Calculated properties

With LDA, we obtain for Mo6NiRh in Pm-3 ((110)-plane biaxial strain: +1%) a density of electronic states g(E) within roughly 0.2 eV on either side of the Fermi level of 1.268 states/eV per atom.
Calculations on CuCoNi2 in F-43m with LDA (VWN) yield a density of electronic states g(E) within roughly 0.2 eV on either side of the Fermi level of 1.146 states/eV per atom, an average band velocity magnitude at EF of 1.763 10⁵ m/s, a spin polarization near EF of -68.83 % and a maximum site-projected spin moment of 1.620 Bohr magnetons.
With r2SCAN+rVV10, we obtain for NbPt2Te6 in C2/m a density of electronic states g(E) within roughly 0.2 eV on either side of the Fermi level of 0.509 states/eV per atom.
Calculations on Ge3Pb2C3 in P3m1 with r2SCAN yield a density of electronic states g(E) within roughly 0.2 eV on either side of the Fermi level of 0.311 states/eV per atom.
Calculations on NiAs2S6 in P-31m with RPBE yield a density of electronic states g(E) within roughly 0.2 eV on either side of the Fermi level of 0.935 states/eV per atom.
With PBE, we obtain for TlGaPAs in P3m1 (remark: doubtful) a density of electronic states g(E) within roughly 0.2 eV on either side of the Fermi level of 0.040 states/eV per atom.
When FeB (Pnma) is measured, the ordered moment is 1.1 μB (for Fe, 4 K, magnetisation). Calculations on B27 FeB (FM ordering) with PBE yield a density of electronic states g(E) within roughly 0.2 eV on either side of the Fermi level of 0.783 states/eV per atom, a spin polarization near EF of -74.18 % and a maximum site-projected spin moment of 1.204 Bohr magnetons.
With revPBE, we obtain for TiIrO4 in I-4m2 a density of electronic states g(E) within roughly 0.2 eV on either side of the Fermi level of 0.590 states/eV per atom.
With MS2, we obtain for NbW2Ge3Si3 in I4mm a density of electronic states g(E) within roughly 0.2 eV on either side of the Fermi level of 0.245 states/eV per atom.
Calculations on IrSn4 in Ccce with r2SCAN+SOC yield a density of electronic states g(E) within roughly 0.2 eV on either side of the Fermi level of 0.376 states/eV per atom.
Calculations on PdAu in R-3m with revPBE yield a density of electronic states g(E) within roughly 0.2 eV on either side of the Fermi level of 0.631 states/eV per atom and an average band velocity magnitude at EF of 5.222 10⁵ m/s.
With r2SCAN, we obtain for MgRuAs2 in R3m a density of electronic states g(E) within roughly 0.2 eV on either side of the Fermi level of 0.877 states/eV per atom and an average band velocity magnitude at EF of 3.368 10⁵ m/s.
With optB88-vdW, we obtain for Ti4B3C in Pm a density of electronic states g(E) within roughly 0.2 eV on either side of the Fermi level of 0.465 states/eV per atom.
With r2SCAN, we obtain for Au4NBr in I-4m2 a density of electronic states g(E) within roughly 0.2 eV on either side of the Fermi level of 0.153 states/eV per atom.
With SCAN, we obtain for Ti2Sn in P63/mmc (at 5 GPa) (remark: doubtful) a density of electronic states g(E) within roughly 0.2 eV on either side of the Fermi level of 0.402 states/eV per atom.
In the lab, Mn4N (Pm-3m) shows an ordered moment of 3.85 μB (ε, for Mn, 77 K, corner site Mn I (0,0,0), neutron diffraction). Calculations on Mn4N in Pm-3m with PW91 (remark: doubtful) yield a density of electronic states g(E) within roughly 0.2 eV on either side of the Fermi level of 0.947 states/eV per atom, a spin polarization near EF of 59.71 % and a maximum site-projected spin moment of 2.853 Bohr magnetons.